VHf2NbC4 (Pmmm), under biaxial strain of -3% in the (001) plane by DFT (PBEsol) → theoretical band-gap energy 0.00 eV
paraelectric LiNbO3, under biaxial strain of -1.5% in the (11-20) plane by DFT-LDA → theoretical band-gap energy 2.56 eV [experimental value: unstrained LiNbO3 (trigonal, R3c): band gap 4.0 eV]
ferroelectric orthorhombic HfO2 by HSE06@PBE → theoretical band-gap energy 6.23 eV [experimental value: HfO2 (monoclinic, P21/c): band gap 5.7 eV]
InGaS2 (I222), on the lattice of InGaSe2 by vdW-DF → theoretical band-gap energy 0.82 eV
rutile MgF2 (P4_2/mnm) by HSEsol → theoretical band-gap energy 9.26 eV [experimental value: band gap 12.2 eV]
GaAl2P3 (C222_1) by DFT (PBE) → theoretical band-gap energy 1.61 eV
Pb5Ge3O8 (Cm) by PBE0@PBE → theoretical band-gap energy 2.46 eV
AlCdInO4 (R3m), 7.5 GPa by DFT (PBEsol) → theoretical band-gap energy 1.16 eV
ScGa2Al2N5 (C2/m) by DFT (PBE) → theoretical band-gap energy 2.09 eV
Ir2PtNiSi4 (Pm), -3% biaxial strain in the (100) plane, other dimensions held by DFT (PBEsol) → theoretical band-gap energy 0.00 eV
NaAuF4 (I4/mcm) by HSE06@PBE → theoretical band-gap energy 4.11 eV
Sn2HfTiO6 (I4mm), 12 GPa by r2SCAN meta-GGA → theoretical band-gap energy 1.70 eV
Mn3O4 (I4_1/amd), under uniaxial strain of -0.75% in the [001] direction by DFT (PBE) (remark: not the ground state) → theoretical band-gap energy 0.00 eV
BaHfS3 (P4mm) by DFT (PBEsol) → theoretical band-gap energy 0.54 eV
NaLiIr2O4 (P2/m), +1.2% biaxial strain in the (010) plane by HSE06@PBE → theoretical band-gap energy 2.84 eV
inverse perovskite Ca3PbO, under uniaxial strain of +2% in the [110] direction by DFT (PBEsol) → theoretical band-gap energy 0.00 eV
Cd2SeTe (P3m1), at 8 GPa by DFT (PBEsol) → theoretical band-gap energy 0.30 eV
NaSrNbBiO6 (F-43m) by DFT-LDA → theoretical band-gap energy 0.00 eV
Pb2ZnTe3 (I4/mmm), at 1 GPa by r2SCAN meta-GGA → theoretical band-gap energy 0.00 eV
InI (Pm-3m) by B3LYP → theoretical band-gap energy 2.12 eV
WMoSe4 (P-3m1), 6 GPa by TPSS → theoretical band-gap energy 0.55 eV [experimental value: Mo0.5W0.5Se2 (monolayer, P63/mmc): optical gap 1.65 eV (monolayer, 12 K, photoluminescence)]
AlVC2 (P63mc) by PBE0 → theoretical band-gap energy 1.91 eV
CuAu-I-type Ga2AsSb by PBEsol+D3(BJ)+SOC → theoretical band-gap energy 0.00 eV [experimental value: GaAs0.5Sb0.5 (alloy, F-43m): band gap 0.81 eV]
Ge11Si (Cm) by GFN1-xTB (tight binding) → theoretical band-gap energy 0.00 eV
ZnSnCTe (I2_12_12_1), under biaxial strain of +1% in the (001) plane by WC → theoretical band-gap energy 0.00 eV
Mo2O5 (Cmmm) by DFT-LDA → theoretical band-gap energy 0.00 eV
SnPtS4 (P3m1) by r²SCAN+D3(BJ) → theoretical band-gap energy 1.16 eV
Sc3RuC4 (Immm) by r2SCAN meta-GGA → theoretical band-gap energy 0.00 eV
Mo6Al7 (R-3m) by DFT (PBEsol) → theoretical band-gap energy 0.00 eV
zinc blende GeC, under biaxial strain of +3% in the (001) plane by GW (G0W0@PBE) → theoretical band-gap energy 1.71 eV
CuSbSe2O8 (Pm) by SCAN → theoretical band-gap energy 0.31 eV
KMgSb (P4/nmm) by DFT-LDA → theoretical band-gap energy 1.26 eV